Simulation summary

* Al3TaTi2 (P4/mmm, no. 123): LDA V/N 15.6 Å3/atom
* tetragonal perovskite O3PbTi: GGA-PBE V/N 14.1 Å3/atom [measured: volume 12.66 Å³/atom (90 K, diffraction)]